We ran DFT-LDA on CsRbReO4 [I-4] and found that its average volume per atom is 26.3 Å^3/atom.
When tetragonal NaLaTi2O6 (sodium lanthanum titanate) [P4/mmm, tetragonal] is calculated with GGA-PBEsol, the average volume per atom is 11.6 Å^3/atom.
When 33R-carborundum [R3m, rhombohedral] (under 12 GPa pressure) is calculated with GGA-PBEsol, the average volume per atom is 9.9 Å^3/atom. In the lab, SiC (P3m1) at ambient pressure shows a volume of 10.34 Å³/atom (diffraction).
We ran PET-OMat-S (machine-learned potential) on trigonal Pt2ZnPb2 [P-3m1, trigonal] and found that its average volume per atom is 22.9 Å^3/atom.
When tetragonal Ti4ZrFe5 [P4/mmm, tetragonal] is calculated with DFT-LDA, the average volume per atom is 12.6 Å^3/atom.
When triclinic C23H11F5O2S2 [P-1, triclinic] (under 0.5 GPa pressure) is calculated with DFT-LDA (remark: doubtful: the cell isn't fully relaxed), the average volume per atom is 9.5 Å^3/atom. As measured, C23H11F5O2S2 (P-1) at ambient pressure has a volume of 11.21 Å³/atom (293 K, diffraction).
When tetragonal UNiP2 [P4/nmm, tetragonal] is calculated with GGA-PBEsol, the average volume per atom is 15.3 Å^3/atom.
We ran r²SCAN on rhombohedral Cu3VSe2Te2 [R3m, rhombohedral] and found that its average volume per atom is 23.7 Å^3/atom.
When MnFe6Pt [Pmm2] is calculated with r²SCAN, the average volume per atom is 12.6 Å^3/atom.
When WSe3O12 [C2] is calculated with PET-MAD-S 1.6 (machine-learned potential), the average volume per atom is 9.7 Å^3/atom.
We ran MACE-MPA-0 (machine-learned potential) on monoclinic Ba3SrCu4O8 [Cm, monoclinic] (+2% equibiaxial strain in (010)) and found that its average volume per atom is 16.9 Å^3/atom.
When hexagonal MnCN2 (manganese(II) carbodiimide) [P63/mmc, hexagonal] is calculated with HISS (remark: not the ground state), the average volume per atom is 11.7 Å^3/atom.
We ran rev-vdW-DF2 on hexagonal NbW3Se6Te2 [P-6m2, hexagonal] (+0.8% uniaxial deformation along [1-100]) and found that its average volume per atom is 22.0 Å^3/atom.
When hexagonal Zr6SnBi2 [P-62m, hexagonal] is calculated with HSE, the average volume per atom is 23.4 Å^3/atom.
We ran PET-OMAD-S (machine-learned potential) on tetragonal La2PdCu [P4/mmm, tetragonal] and found that its average volume per atom is 23.4 Å^3/atom.
We ran DFT-LDA on CrZrNbN3 [I4mm] and found that its average volume per atom is 10.2 Å^3/atom.
When PbSrPBr [R3m] (+0.5% uniaxial strain along [1-100]) is calculated with r2SCAN+rVV10, the average volume per atom is 30.9 Å^3/atom.
When orthorhombic Ga2SbP2As [Pmm2, orthorhombic] is calculated with r²SCAN, the average volume per atom is 24.3 Å^3/atom.
We ran LAK on cubic Co7Sn [Fm-3m, cubic] (remark: doubtful) and found that its average volume per atom is 12.9 Å^3/atom.
When trigonal TiSnS2Se2 [P-3m1, trigonal] is calculated with r2SCAN+D3(BJ), the average volume per atom is 22.6 Å^3/atom.
When orthorhombic CrRu2MgZn [Pmmn, orthorhombic] (+2.25% equibiaxial strain in (100)) is calculated with GGA-PBEsol, the average volume per atom is 14.2 Å^3/atom.
When palmierite-type barium orthovanadate is calculated with GGA-PBEsol, the average volume per atom is 15.5 Å^3/atom. Experiment gives it a volume of 15.79 Å³/atom (diffraction).
When rhombohedral KLaSSe [R3m, rhombohedral] is calculated with r²SCAN, the average volume per atom is 30.7 Å^3/atom.
When orthorhombic MnCoNi4 [Pmmm, orthorhombic] is calculated with MACE-MPA-0 (machine-learned potential), the average volume per atom is 11.3 Å^3/atom.